Calculated properties

crystal; space group; system; method; remark; result; lab value
AlSb; F-43m; -1.6% uniaxial strain along [110]; PET-MAD-S 1.6 (machine-learned potential); -; mean atomic volume 29.3 Å^3/atom; unstrained AlSb (F-43m): volume = 28.86 Å³/atom (diffraction)
face-centered cubic Sb; -; -; LDA; -; mean atomic volume 25.5 Å^3/atom; volume = 24.49 Å³/atom (diffraction)
B31 NiSi; -; -; GGA-PBEsol; -; "unit-cell edge length a 5.118 Å; b 3.352 Å; c-axis lattice parameter 5.508 Å; ρ 6.099 g/cm3; mean distance to the closest neighbouring atom 2.265 Å"; a = 5.173, b = 3.338, c = 5.605 Å (diffraction, on the paper's own axes), density = 5.92 g/cm³
SrZrO3; Cmcm; -; GGA-PBEsol; -; mean atomic volume 13.8 Å^3/atom; SrZrO3 (Pnma): volume = 13.79 Å³/atom (diffraction)
MoTaN2; P-6m2; -; GGA-PBEsol; -; "ρ 12.28 g/cm3; mean distance to the closest neighbouring atom 2.192 Å; unit-cell edge length a 2.892 Å; c-axis lattice parameter 5.691 Å; mean Mo-site bond distance (CN = 6) 2.191 Å"; -
Zr3SiO8; R-3m; -; LDA; -; enthalpy of formation -3.50 eV per atom; -
AlMnF5; Cmcm; AFM, alternating (001) planes; mBJ; -; net magnetic moment μ 0.00 μ_B/atom; -
wurtzite AlP; P63mc; -; GGA-PBEsol; -; incompressibility 87 GPa; AlP (F-43m): bulk modulus = 95 GPa
Ti4CN3; Pmmm; P = 3 GPa; r²SCAN; -; mean atomic volume 9.5 Å^3/atom; -
SnK4O4; P-1; -1.5% biaxial strain parallel to (001); MACE-MPA-0 (machine-learned potential); -; "E(ε) − E(0) 1.549 meV per atom; mean in-plane stress σ_∥ (positive = tensile) -0.787 GPa"; -
InB5P6; Amm2; -; PBE+D3(BJ); -; mean atomic volume 16.8 Å^3/atom; -
cubic K3Sb; -; -; r²SCAN; without LO-TO splitting; top zone-centre optical mode 118 cm^-1; -
pyrophanite (TiMnO3); -; +1% axial strain in the [0001] direction; GGA-PBEsol; -; mean atomic volume 10.6 Å^3/atom; unstrained TiMnO3 (R-3): volume = 10.89 Å³/atom (diffraction)
SnTiS2Se2; P3m1; -; PBE+D3(BJ); -; mean atomic volume 21.9 Å^3/atom; -
ordered Ga0.5Al0.5Sb; Cm; +1% biaxial strain parallel to (001); AM05; -; "density of states within about 0.2 eV of the Fermi energy 0.394 states/eV per atom; E(ε) − E(0) -2.561 meV per atom; mean in-plane stress σ_∥ (positive = tensile) 1.125 GPa"; -
Zr2HfPb3O9; P3m1; -1.5% biaxial strain parallel to (0001); GGA-PBEsol; -; "unit-cell edge length a 5.764 Å; c-axis lattice parameter 7.378 Å; ρ 8.813 g/cm3; mean distance to the closest neighbouring atom 2.101 Å; minimum first-shell distance around Hf 2.007 Å; largest Hf–ligand distance in the first coordination shell 2.128 Å"; -
brookite TiO2; Pbca; -1.6% biaxial strain in the (010) plane; GGA-PBEsol; -; mean atomic volume 10.5 Å^3/atom; unstrained TiO2 (Pbca): volume = 10.72 Å³/atom (diffraction)
Tl2MnTi4; I4/mcm; -; GGA-PBE; -; mean atomic volume 19.8 Å^3/atom; -
SnSi2; Imm2; -; GGA-PBE; -; calculated direct band gap 0.671 eV; -
Bi2Te3-type In2Te3; -; using the Sb2Te3 cell parameters; HSEsol; -; calculated electronic band gap 0.00 eV; unstrained In2Te3 (F-43m): band gap = 1.0 eV (298 K)
Cr4OSe3Cl4; Pmm2; -; rev-vdW-DF2; -; enthalpy of formation -0.90 eV per atom; -
Mg2AsCl; P3m1; -; PBE+D3(BJ); without LO-TO splitting; top zone-centre optical mode 356 cm^-1; -
MnMgF4; Cmmm; -; RPBE; -; m_e* 0.51 m_0; -
ReWS2Se2; P3m1; -; PBE+D3(BJ); -; enthalpy of formation -0.50 eV per atom; -